{"compound": "AgYBaSe₃", "space_group": "No. 63", "method": "PET-MAD-S 1.6+D3(BJ) (machine-learned potential)", "heat of formation [eV atom⁻¹]": -1.8}
{"compound": "PtMn", "space_group": "Pm-3m", "method": "GW (G0W0@PBE)", "remark": "not the ground state", "calculated bandgap [eV]": 0.0, "experimental value": "PtMn (P4/mmm): band gap = 0 eV (metallic, no gap)"}
{"compound": "BeCdSSe", "space_group": "Pmc21", "method": "DFT-PBEsol", "orientationally averaged electronic relative permittivity εr,∞": 6.417, "direction-averaged n(0)": 2.533}
{"compound": "AuK", "space_group": "No. 225", "method": "hybrid DFT (HSE06)", "calculated bandgap [eV]": 2.6}
{"compound": "ordered Cs₁.₅Li₁.₅As", "space_group": "No. 166", "method": "WC", "heat of formation [eV atom⁻¹]": -0.6}
{"compound": "Cs5AuCl4", "space_group": "I4/mmm", "method": "DFT-PBEsol", "calculated bandgap [eV]": 2.5}
{"compound": "Sn₂LaMg", "space_group": "No. 123", "method": "DFT-PBEsol", "density of electronic states g(E) within roughly 0.2 eV on either side of the Fermi level [states/eV per atom]": 0.575, "Voigt–Reuss–Hill shear modulus [GPa]": 32.74, "aggregate Young's modulus Y (VRH) [GPa]": 82.55, "second-order elastic constant C11 [GPa]": 87.23, "second-order elastic constant C12 [GPa]": 36.39, "second-order elastic constant C13 [GPa]": 41.70}
{"compound": "Fe₂CaSiP", "space_group": "No. 107", "method": "hybrid DFT (HSE06)", "remark": "without LO-TO splitting", "maximum zone-center phonon frequency (no LO-TO splitting) [cm^-1]": 446}
{"compound": "In₆NP₄As", "space_group": "No. 156", "system": "at a pressure of 2 GPa", "method": "GFN1-xTB (tight binding)", "remark": "without LO-TO splitting", "maximum zone-center phonon frequency (no LO-TO splitting) [cm^-1]": 416}
{"compound": "NiPt₂Cr", "space_group": "No. 123", "method": "hybrid DFT (HSE06)", "density of electronic states g(E) within roughly 0.4 eV on either side of the Fermi level [states/eV per atom]": 0.498, "spin polarisation of the electronic states near the Fermi level [%]": 5.98, "maximum atom-resolved spin moment [μ_B]": 3.429}
{"compound": "ordered Na₀.₅Li₀.₅BeP", "space_group": "No. 164", "system": "using the NaLiBe₂As₂ cell parameters", "method": "DFT (r2SCAN)", "lowest zone-center optical phonon frequency (negative if imaginary) [cm^-1]": 97.35, "orientationally averaged electronic relative permittivity εr,∞": 7.219, "direction-averaged n(0)": 2.687}
{"compound": "Ir₃V", "space_group": "No. 59", "method": "DFT-PBEsol", "atomic volume [Å^3/atom]": 14, "experimental value": "Ir3V (Pm-3m): volume = 13.83 Å³/atom (diffraction)"}
{"compound": "ordered In₀.₂₅Al₀.₇₅P₀.₇₅As₀.₂₅", "space_group": "No. 156", "method": "AFQMC", "cohesive energy [eV atom⁻¹]": 3.977}
{"compound": "Ru₂Sc₃Zn", "space_group": "No. 123", "method": "revTPSS", "remark": "doubtful: it includes the strain energy of another functional's geometry", "heat of formation [eV atom⁻¹]": -0.5}
{"compound": "AuCaF₅", "space_group": "No. 2", "system": "ε_biax = +1% in the (001) plane, all other strains zero", "method": "DFT (r2SCAN)", "static dielectric constant ε0": 6}
{"compound": "NbVMn2", "space_group": "Fm-3m", "method": "DFT-PBEsol", "remark": "doubtful", "mean Fermi speed [10⁵ m/s]": 3.501}
{"compound": "Ga₂Mg₃O₆", "space_group": "No. 160", "system": "-0.8% equibiaxial strain in (0001)", "method": "MACE-MPA-0 (machine-learned potential)", "energy difference ΔE with respect to the unstrained lattice [meV/atom]": 1.314, "average in-plane stress (tensile positive) [GPa]": -2.314}
{"compound": "AuYBaTe₃", "space_group": "No. 63", "method": "DFT-PBEsol", "heat of formation [eV atom⁻¹]": -1.3}
{"compound": "NiCoHfSi₃", "space_group": "No. 160", "system": "at a pressure of 2 GPa", "method": "DFT (r2SCAN)", "volume strain εV [%]": -1.146}
{"compound": "Cu₃PSe₄", "space_group": "No. 121", "method": "SevenNet-0 (machine-learned potential)", "remark": "without LO-TO splitting", "maximum zone-center phonon frequency (no LO-TO splitting) [cm^-1]": 269}
{"compound": "TeSnO₄", "space_group": "No. 198", "method": "DFT-PBEsol", "me* [mₑ]": 0.95}
{"compound": "Sc3NiPt2", "space_group": "P-3m1", "method": "DFT-PBEsol", "atomic volume [Å^3/atom]": 17}
{"compound": "AlGaCuRu", "space_group": "No. 216", "method": "hybrid DFT (HSE06)", "bulk modulus B0 [GPa]": 173}
{"compound": "monoclinic In₂Ge₂O₇", "system": "+1.5% equibiaxial strain in (001)", "method": "vdW-DF", "energy difference ΔE with respect to the unstrained lattice [meV/atom]": 2.856, "average in-plane stress (tensile positive) [GPa]": 2.160}
{"compound": "ordered Sc₀.₅In₀.₅N", "space_group": "No. 25", "method": "DFT-PBEsol", "me* [mₑ]": 0.31}
{"compound": "Ga₃Rh₂Ni", "space_group": "No. 123", "method": "DFT-PBEsol", "heat of formation [eV atom⁻¹]": -0.6}
{"compound": "B2NP", "space_group": "I-42d", "method": "PET-OMAD-S (machine-learned potential)", "lowest zone-center optical phonon frequency (negative if imaginary) [cm^-1]": 384.9, "κl,avg (300 K) [W/(m K)]": 201.5, "lattice contribution to the thermal conductivity normal to the c axis at 300 K [W/(m K)]": 213.9, "lattice thermal conductivity κL along c at 300 K [W/(m K)]": 176.8, "average lattice thermal conductivity of the isotopically pure crystal at 300 K [W/(m K)]": 215.9}
{"compound": "ordered Sr₀.₅Ca₀.₅HgSn", "space_group": "No. 156", "method": "HSE12s", "bulk modulus B0 [GPa]": 43}
{"compound": "MoAs", "space_group": "P-6m2", "system": "-2% uniaxial strain along [0001]", "method": "DFT (r2SCAN)", "electron-phonon resistivity at 300 K [μΩ cm]": 14}
{"compound": "ordered Sc₀.₅Al₀.₅N", "space_group": "No. 10", "method": "MGGAC", "calculated smallest direct gap [eV]": 1.473}
{"compound": "Ir₂LuB₂N", "space_group": "No. 139", "method": "PET-MAD-S 1.6 (machine-learned potential)", "highest Γ-point phonon frequency of the simulation cell [cm^-1]": 1168}
{"compound": "Al₂TeSe₄", "space_group": "No. 87", "method": "SOGGA", "directionally averaged hole effective mass (harmonic mean) [mₑ]": 0.836, "Voigt–Reuss–Hill shear modulus [GPa]": 24.40, "aggregate Young's modulus Y (VRH) [GPa]": 56.58, "second-order elastic constant C11 [GPa]": 59.31, "second-order elastic constant C12 [GPa]": -0.99, "second-order elastic constant C13 [GPa]": 12.47}